Simulation summary

K$_3$As (potassium arsenide) (P6$_3$/mmc, #194), (10$\bar{1}$0) facet, another cut; r2SCAN+rVV10 (remark: may be polar); surface energy: 0.5 J/m²
Cd$_3$Ni$_2$SnO$_7$ (cadmium nickel tin oxide) (R$\bar{3}$m, #166); r2SCAN+U; energy of formation: -0.9 eV per atom
Mn2Al9 (Amm2); DFT (r2SCAN); shear modulus: 63 GPa; Young's modulus: 154 GPa
NaSc2Ti2VN6 (P-3m1), double counting: fixed, bands: r2scan, kelvin: 600; r2SCAN+DMFT at 600 K with a fixed double counting; magnetic ions' share of the states at the poorer edge of the gap by DMFT, taken as 0 if there is no gap or a wide band sets it: 0.00 %
TlTcO$_3$ (thallium technetium oxide) (Pm$\bar{3}$m, #221), j: 0.1, double counting: following, bands: pbesol, kelvin: 600; PBEsol+DMFT at 600 K with J = 0.1 eV, paramagnetic; paramagnet's gap by DMFT: 0.0 eV; mass enhancement by DMFT: 1.22; electronic heat capacity coefficient γ by DMFT, per formula unit: 6.8 mJ/(mol K²); paramagnet's largest lasting local moment along one axis by DMFT: 0.19 μB; largest instantaneous local moment along one axis by DMFT: 1.59 μB
PbYbSnTe3 (P3m1); r2SCAN+rVV10; net moment: 0.0 μB per atom
ScNbF$_7$ (scandium niobium fluoride) (I4/mmm, #139); r2SCAN+rVV10; volume: 13 Å³ per atom
AgBiTeSe (R3m); r2SCAN+rVV10; bulk modulus: 61 GPa
Nb$_2$CN (R$\bar{3}$m, #166); DFT (r2SCAN); volume: 11 Å³ per atom
Fe$_3$Rh$_4$In intermetallic (Im$\bar{3}$m, #229), double counting: fixed, bands: r2scan, kelvin: 600; r2SCAN+DMFT at 600 K with a fixed double counting, paramagnetic; paramagnet's gap by DMFT: 0.0 eV; paramagnet's largest lasting local moment along one axis by DMFT: 2.91 μB; largest instantaneous local moment along one axis by DMFT: 3.05 μB
Ca$_4$V$_3$O$_7$ (calcium vanadium oxide) (R$\bar{3}$, #148); hybrid DFT (HSE06); computed band gap: 3.2 eV
Li2Be2MnAl2O7 (P3m1); r2SCAN+U; density: 3.66 g/cm³; energy above competing phases: 63 meV/atom
MgZr$_3$O$_4$N$_2$ (P1, #1); hybrid DFT (HSE06); computed least direct gap: 4.18 eV; computed band gap with spin-orbit coupling: 4.08 eV
Ca2Fe6O11 (R-3m); DFT (r2SCAN); gain of the lowest order found, collinear or not, over the try's own: 18.1 meV per magnetic atom; gain of a non-collinear order with the crystal held: 21.9 meV per magnetic atom; angle between the nearest spins that lie on no one line: 120 °; gain of a non-collinear order over the lowest collinear one: 17.7 meV per magnetic atom; gain of a non-coplanar order over the lowest flat or collinear one: 0.0 meV per magnetic atom; lead of the lowest order, collinear or not, over parallel spins: 433 meV per magnetic atom
AuSe (C2/m); DFT (r2SCAN); volume: 25 Å³ per atom [experiment: volume = 23.02 Å³/atom (diffraction)]
GeV2O4 (Fd-3m); DFT (r2SCAN); density: 5.35 g/cm³; energy above competing phases: 155 meV/atom; cohesive energy: 5.65 eV/atom
VAu$_3$ intermetallic (P4/mmm, #123); r2SCAN+rVV10; net moment: 0.0 μB per atom
NbCrC$_2$ (niobium chromium carbide) (R$\bar{3}$m, #166); DFT (PBEsol); volume: 10 Å³ per atom
YPdRuO5 (C2/c); DFT (r2SCAN); density: 5.87 g/cm³; energy above competing phases: 264 meV/atom; cohesive energy: 5.21 eV/atom
Ca$_3$AlAs$_3$ (calcium aluminum arsenide) (Pnma, #62); DFT (r2SCAN); shear modulus: 33 GPa; Young's modulus: 81 GPa
VGaSi$_2$ (vanadium gallium silicide) (P4$_2$/mnm, #136); DFT (r2SCAN); energy of formation: 0.0 eV per atom
MnFe3PdB4 (P42mc); DFT (r2SCAN); bulk modulus: 223 GPa
ScInSb$_2$ (scandium indium antimonide) (P1, #1); r2SCAN+rVV10; energy of formation: -0.6 eV per atom
AlTiN (aluminum titanium nitride) (P$\bar{3}$m1, #164); DFT (r2SCAN); volume: 12 Å³ per atom
Cu2Ga2TaSe5 (P-1); r2SCAN+rVV10; density: 6.48 g/cm³; energy above competing phases: 78 meV/atom; cohesive energy: 4.18 eV/atom; states at Fermi level: 0.22 per eV per atom
Bi2FeO5 (P-1); r2SCAN+U+rVV10; net moment: 0.0 μB per atom
Pt2GaSe5F (Pmmn); r2SCAN+rVV10; net moment: 0.0 μB per atom
CrHfTiO$_7$ (chromium hafnium titanium oxide) (P$\bar{3}$, #147); r2SCAN+rVV10; energy of formation: -2.8 eV per atom
Zr$_5$GaBi intermetallic (C2/m, #12); DFT (r2SCAN); net moment: 0.0 μB per atom
Co$_2$GeO$_5$ (Pnnm, #58); r2SCAN+U; volume: 12 Å³ per atom
CuAl$_3$O$_6$ (copper aluminum oxide) (P2$_1$/c, #14); DFT (r2SCAN); net moment: 0.0 μB per atom
MnCoAl$_2$ intermetallic (I4/mmm, #139), double counting: fixed, bands: r2scan, kelvin: 600; r2SCAN+DMFT at 600 K with a fixed double counting, paramagnetic; paramagnet's gap by DMFT: 0.0 eV; paramagnet's largest lasting local moment along one axis by DMFT: 1.73 μB; largest instantaneous local moment along one axis by DMFT: 2.33 μB